DFT results

- ZrMoN2 (P3m1): PET-OMAD-S (machine-learned potential) lowest optical phonon frequency at Γ (imaginary shown as negative) 82.54 cm^-1
- GaSb (gallium antimonide), biaxially strained by +0.8% in the (110) plane: PBE+D4 (remark: doubtful: the pseudopotential, basis or grid may have caused an error) lowest optical phonon frequency at Γ (imaginary shown as negative) 222.3 cm^-1
- cubic double perovskite ReCaBa2O6, pressure: 3 GPa: DFT (PBEsol) unit-cell edge length a 8.251 Å, mass density 7.059 g/cm3, mean nearest-neighbor separation 2.139 Å, average of the 6 shortest interatomic distances from the Re site 1.903 Å [expt.: ReCaBa2O6 (Fm-3m) at ambient pressure: a = 8.371 Å (diffraction)]
- HgZn3Se2Te2 (P3m1), -3% biaxial strain in the (0001) plane: PBEsol+D3(BJ) elastic strain energy 13.77 meV atom⁻¹, mean in-plane stress σ∥ (positive = tensile) -2.869 GPa
- Sn6In3AgAu2 (Cm, monoclinic): MACE-MPA-0 (machine-learned potential) (remark: without LO-TO splitting) highest Γ-point phonon frequency 126 cm^-1
- VNbO5 (Cm, monoclinic), biaxially strained by -2.4% in the (001) plane: DFT (PBEsol) average electron effective mass 1.48 mₑ
- TiSn2S6, sheet, +2.25% biaxial strain in its plane: TPSS calculated minimum vertical band gap 1.067 eV
- TaC (P3m1): DFT-LDA (remark: doubtful: it includes the strain energy of another functional's geometry) E_f 0.6 eV/atom [expt.: TaC (NaCl type, Fm-3m): formation enthalpy -34.2 kcal/mol, or -0.742 eV/atom (298 K)]